First-principles data

Calculations on Hf6NiAl2 (space group P-62m) with DFT (r2SCAN) yield a density of 11.22 g/cm³, an energy above competing phases of -25 meV/atom, a cohesive energy of 5.92 eV/atom and a states at Fermi level of 0.80 per eV per atom. Calculations on Cu2Al2SeS3 (space group C2) with AFQMC on cohesion (against r2SCAN) yield a correction by AFQMC to the cohesive energy of 0.03 eV per atom. Calculations on In5As3S3 (space group Cm) with r2SCAN+rVV10 yield a volume of 27.5 Å³ per atom. With r2SCAN+rVV10, we obtain for AsF5 (space group P6_3/mmc) an energy of formation of -2.24 eV per atom. Calculations on a (001) slab of LiSb3O4Cl2 (space group Amm2) with DFT (r2SCAN) (remark: may be polar) yield a surface energy of 0.36 J/m². Calculations on AgZnAl intermetallic (space group P2_1/m) with the RPA on formation and cohesion (on r2SCAN's orbitals) yield a formation energy by the RPA of -0.03 eV per atom and a cohesive energy by the RPA of 2.38 eV per atom. Calculations on Zr2MoO6 (space group C2/m) with DFT (r2SCAN) yield a largest atomic moment of 1.08 μB, a magnetisation of 0.00 T and a lead of parallel spins over the best other order of -2 meV per magnetic atom. Calculations on BaAg6As2 (barium silver arsenide) (space group P4/mmm) with DFT (r2SCAN) yield a volume of 21.1 Å³ per atom. Calculations on K2NaH2IO6·4H2O (space group P-1) with hybrid DFT (HSE06) yield a calculated least direct gap of 4.70 eV. With PBEsol+DMFT at 600 K with a fixed double counting, we obtain for CoAl2 intermetallic (space group Fd-3m) a magnetic ions' share of the states at the poorer edge of the gap by DMFT, taken as 0 if there is no gap or a wide band sets it of 0.00 %. Calculations on scheelite-type BaWO4 with DFT (r2SCAN) yield a bulk modulus of 63 GPa. Experiment gives it a bulk modulus of 57 GPa (scheelite, powder x-ray diffraction under pressure). Calculations on ScB3O6 (space group C2) with DFT (r2SCAN) yield a net moment of 0.00 μB per atom. With r2SCAN+rVV10, we obtain for SeOF2 (space group Pca2_1) a bulk modulus of 16 GPa. Calculations on a (111) slab of calcium ferrite-type CaAl2O4 with DFT (r2SCAN) yield a surface energy of 1.66 J/m². Calculations on Rb2Na4Co2O5 (space group P42/mnm) with hybrid DFT (HSE06) yield a calculated least direct gap of 3.34 eV. With AFQMC on cohesion (with the RPA's size correction), we obtain for CaGe(BO3)2 (space group R-3) a cohesive energy by AFQMC of 6.084 eV per atom and a share of the cohesive energy that comes from correlation of 31 %. With r2SCAN+U, we obtain for K2Zr2O5 (potassium zirconium oxide) (space group Pnna) a calculated least direct gap of 4.53 eV. With hybrid DFT (HSE06), we obtain for CuCrO2 (space group P63/mmc) a calculated band gap of 3.37 eV. Measurements on CuCrO2 (R-3m) find a band gap of 3.2 eV. Calculations on Ag3SbSe2S2 (space group C2) with r2SCAN+rVV10 yield a net moment of 0.00 μB per atom. With DFT (r2SCAN), we obtain for the (111) surface of Co20Al3B6 (space group Fm-3m) a surface energy of 2.28 J/m². Calculations on Ti4As3 (titanium arsenide) (space group I-43d) with DFT (r2SCAN) yield a net moment of 0.00 μB per atom. Calculations on SnSbSe (space group C2/m) with r2SCAN+rVV10 yield a bulk modulus of 23 GPa. With r2SCAN+rVV10, we obtain for Rb6Au2Se (rubidium gold selenide) (space group R-3m) a density of 4.01 g/cm³, an energy above competing phases of 136 meV/atom, a cohesive energy of 2.11 eV/atom and a states at Fermi level of 0.49 per eV per atom. Calculations on a (10-10) slab of wurtzite CdSe with r2SCAN+rVV10 yield an ionization potential of 5.97 eV. Measurements on CdSe (P63mc) find an ionisation energy of 6.65 eV.